DFT results

- WOF4 [Pca21]: r2SCAN meta-GGA volume 16.7 Å³ per atom [experiment: WOF4 (C2/m): volume = 14.86 Å³/atom (diffraction)]
- CsFeNiAs2 [Pmma, No. 51]: r2SCAN meta-GGA maximum local magnetic moment 2.98 Bohr magnetons, saturation magnetic polarisation J_s 0.00 T, absolute spin polarisation at the Fermi level 0.0 %, energy of the lowest non-ferromagnetic order relative to the ferromagnetic state -345 meV per magnetic atom
- Rb2LiGaF6 [R-3m, No. 166]: TASK theoretical E_g^dir − E_g (TASK) 0.00 eV
- Ti2Co3Al [P63/mmc, No. 194]: r2SCAN meta-GGA theoretical bandgap energy 0.00 eV
- Föppl-structure lithium peroxide: DFT (PBE) incompressibility 72 GPa [experiment: bulk modulus = 94.77 GPa (powder, synchrotron XRD in a diamond anvil cell to 57 GPa)]
- MgZr2Cu3 [P-3m1, No. 164]: DFT (PBE) modulus of rigidity (G) 38 GPa, Young's modulus 102 GPa
- CuCr2O4 (copper(II) chromite) [Fd-3m, No. 227]: DFT (PBE) maximum local magnetic moment 2.23 Bohr magnetons, saturation magnetic polarisation J_s 0.80 T, absolute spin polarisation at the Fermi level 100 %, energy of the lowest non-ferromagnetic order relative to the ferromagnetic state 17 meV per magnetic atom [experiment: CuCr2O4 (Fddd): ordered moment = 2.61 μB (for Cr, 2 K, neutron powder diffraction); CuCr2O4 (spinel): saturation moment per atom = 0.103 μB (4 K)]
- Sr3CrSbO3 [P63/m, No. 176], transition: Néel: r2SCAN+rVV10 fit to orders Curie–Weiss temperature Θ_CW from exchange parameters fitted to magnetic orderings -1248 K, width of the magnon spectrum from mapping the energies of magnetic orders onto a spin model 272 meV, magnon speed from a fit to the energies of magnetic configurations 98.0 km s⁻¹
- LaIrTe [Pnma, No. 62], nonmagnetic calculation: r2SCAN meta-GGA modulus of rigidity (G) 27.5 GPa, Young's modulus 75.2 GPa
- Cs2LiMn3Cl12 [C2/m, No. 12]: r2SCAN+U+rVV10 volume 27.2 Å³ per atom
- Ti3SnB [Pm-3m, No. 221]: DFT (PBE) heat of formation -0.49 eV per atom
- FeSbO4 [I41md], start: HSE06: DFT (HSE06) energy gap E_g of the HSE06 starting point for one-shot GW 2.78 eV
- CuFeCl6 [R3, No. 146]: r2SCAN+U+rVV10 theoretical bandgap energy 0.90 eV
- Li2MnPt2 [I4/mmm, No. 139]: r2SCAN meta-GGA total magnetic moment per atom 0.00 μB/atom
- ReMn3B4 [Pm, No. 6]: r2SCAN meta-GGA volume 9.0 Å³ per atom
- La2Os2CuBr [P-3m1, No. 164]: DFT (PBE) heat of formation -0.56 eV per atom
- CaCrN2 [P4/nmm, No. 129]: DFT (PBE) heat of formation -0.77 eV per atom
- BeHfN2 [P21/c]: r2SCAN meta-GGA heat of formation -1.50 eV per atom
- CdSi5P5Cl2 [P3m1]: r2SCAN+rVV10 volume 21.3 Å³ per atom
- LuNiB4 [Pbam]: r2SCAN meta-GGA volume 9.2 Å³ per atom
- calcium titanate-type magnesium aluminum oxide: r2SCAN meta-GGA calculated density 3.96 g/cm3, signed distance to the hull of all other phases (positive above) 96 meV per atom, crystal binding energy relative to isolated atoms 6.05 eV per atom [experiment: MgAl2O4 (Fd-3m): cohesive energy = 6.101 eV per atom; MgAl2O4 (spinel): density = 3.56 g/cm³ (fused grain, 70.6% Al2O3, 28.8% MgO)]
- LiTi3N [Pm-3m, No. 221]: DFT (PBE) modulus of rigidity (G) 81 GPa, Young's modulus 202 GPa
- Sr2Ni2O3F2 [Fmmm, No. 69], transition: Néel: r2SCAN fit to orders, mean field MFA antiferromagnetic transition temperature T_N by energy-mapping analysis 1004 K
- U5Ge3Si [P63/mcm, No. 193]: DFT (PBE) volume 20.5 Å³ per atom
- ZrO2 (zirconium dioxide) [I41/acd, No. 142]: r2SCAN meta-GGA total magnetic moment per atom 0.00 μB/atom
- La(CN2)F [P21/m, No. 11]: r2SCAN meta-GGA heat of formation -1.89 eV per atom
- LaErSeS2 [Pnma, No. 62]: DFT (PBE) heat of formation -2.06 eV per atom
- La2ThO3I3 [C2/m, No. 12]: r2SCAN+rVV10 volume 25.6 Å³ per atom
- Sr2MgSb2 [Ibam]: DFT (PBE) calculated density 4.29 g/cm3, crystal binding energy relative to isolated atoms 2.93 eV per atom
- KAsSeS [Cm, No. 8]: DD-r2SCANH with spin-orbit coupling theoretical bandgap energy 1.01 eV
- K2NaAlH5 [C2, No. 5], gap: G0W0: the Bethe-Salpeter equation (on r2SCAN's bands) Bethe-Salpeter binding energy E_b of the first singlet exciton 0.332 eV, energy of the first bright exciton relative to the lowest singlet exciton 37 meV, splitting between the lowest singlet and the first non-dark singlet 0.000 meV, total oscillator strength per unit volume of the lowest-energy bright exciton 0.44 per nm³, oscillator strength of the first bright exciton along its strongest polarization direction 1.3 per nm³, singlet–triplet exchange splitting of the lowest exciton 136.3 meV
- Ba4SrCu8 [P-3m1, No. 164]: the learned potential PET-MAD, at its own relaxed structure and not DFT's MLIP-relaxed volume 33.26 Å³ per atom, MLIP formation energy (MLIP-relaxed structures) 0.027 eV per atom, formation energy with respect to competing phases, with relaxations and energies from the same ML interatomic potential 93 meV per atom